DFT results

* ZrS2 [I41/amd]: GFN1-xTB (tight binding) (remark: doubtful: it relaxed to a cell whose proportions differ from the given one's by over 8%) cell volume per atom 24 Å^3/atom
* AlP [R-3m]: PBE cell volume per atom 15 Å^3/atom
* Cu2InGaSe4 [I-4, tetragonal]: PBE cell volume per atom 25 Å^3/atom
* Hf2ZrMoN4 [P4mm, tetragonal]: PBE cell volume per atom 11 Å^3/atom
* LaZn [Pm-3m, cubic]: LDA cell volume per atom 24 Å^3/atom [lab value: volume 26.37 Å³/atom (diffraction)]
* SbAgF4 [R-3m, rhombohedral]: SevenNet-0 (machine-learned potential) cell volume per atom 16 Å^3/atom
* TlGaSeTe [P4mm, tetragonal]: PBEsol cell volume per atom 25 Å^3/atom
* Ti3CN2 [P-3m1, trigonal], (11-20) in-plane biaxial strain of +1.5%: GFN1-xTB (tight binding) cell volume per atom 10 Å^3/atom
* La2Au2SnAs [P-6m2, hexagonal], (0001) in-plane biaxial strain of -1%: CHGNet 0.3.0 (machine-learned potential) cell volume per atom 25 Å^3/atom
* SiGe5C2 [P3m1, trigonal]: r²SCAN+rVV10 cell volume per atom 18 Å^3/atom
* ScAlO3 [R32], R32 order with 88% unlike pairs: MACE-MPA-0 (machine-learned potential) cell volume per atom 10 Å^3/atom [lab value: ScAlO3 (Pnma): volume 9.30 Å³/atom (283 K, diffraction)]
* SnGeSi6 [Amm2], -0.8% uniaxial strain along [010]: PET-MAD-S 1.6 (machine-learned potential) cell volume per atom 22 Å^3/atom
* Zr2CN [R-3m]: LDA cell volume per atom 12 Å^3/atom
* Ta2W2Mo [I4mm, tetragonal], (001) in-plane biaxial strain of +3%: PET-OMat-S (machine-learned potential) cell volume per atom 17 Å^3/atom
* cubic double perovskite cesium silver indium bromide, at p = 1.5 GPa: PBE cell volume per atom 34 Å^3/atom
* In4Ga4Se6TeS [Amm2, orthorhombic]: PBE cell volume per atom 27 Å^3/atom
* Sn2GeSi [Pm], -2% uniaxial strain along [001]: MACE-MPA-0 (machine-learned potential) cell volume per atom 28 Å^3/atom
* CdZn2SeTe2 [Cm], -2.4% biaxial strain in the (010) plane: PBEsol cell volume per atom 27 Å^3/atom
* TiSi [Cmmm], +1.6% uniaxial strain along [001]: PBE cell volume per atom 15 Å^3/atom
* cubic perovskite barium stannate: MACE-MPA-0 (machine-learned potential) cell volume per atom 15 Å^3/atom [lab value: volume 13.87 Å³/atom (diffraction)]
* LaTaO4 [P-4m2]: PET-OMat-S (machine-learned potential) cell volume per atom 13 Å^3/atom [lab value: LaTaO4 (Cmc21): volume 13.72 Å³/atom (diffraction)]
* PdSiAs [F-43m, cubic]: r2SCAN cell volume per atom 18 Å^3/atom
* W3MoSe3Te5 [Pm], +1.6% uniaxial strain along [010]: PBE+D3(BJ) cell volume per atom 23 Å^3/atom
* HfMoSi2C4 [P3m1, trigonal], (0001) in-plane biaxial strain of -2%: PET-OMat-S (machine-learned potential) cell volume per atom 12 Å^3/atom
* TiTaCN [R3m, rhombohedral]: rev-vdW-DF2 cell volume per atom 10 Å^3/atom
* trigonal selenium [P3221, trigonal], (0001) in-plane biaxial strain of -2%: PBE+D3(BJ) cell volume per atom 24 Å^3/atom [lab value: unstrained Se (P3221): volume 27.10 Å³/atom (diffraction)]
* wurtzite gallium nitride, at p = 8 GPa: GFN1-xTB (tight binding) cell volume per atom 12 Å^3/atom [lab value: GaN (P63mc) at ambient pressure: volume 11.52 Å³/atom (diffraction)]
* Zr3TiO8 [C222]: PBEsol cell volume per atom 13 Å^3/atom
* β-quartz germanium dioxide: LDA cell volume per atom 16 Å^3/atom [lab value: GeO2 (P42/mnm): volume 9.23 Å³/atom (diffraction)]
* Li8HfO6 [R-3, rhombohedral]: PBEsol cell volume per atom 9 Å^3/atom
* WTiO4 [Cmmm], +3% biaxial strain in the (010) plane: PBEsol cell volume per atom 11 Å^3/atom
* kagome FeSn [P6/mmm]: r2SCAN (remark: not the ground state; doubtful) cell volume per atom 18 Å^3/atom [lab value: volume 18.15 Å³/atom (diffraction)]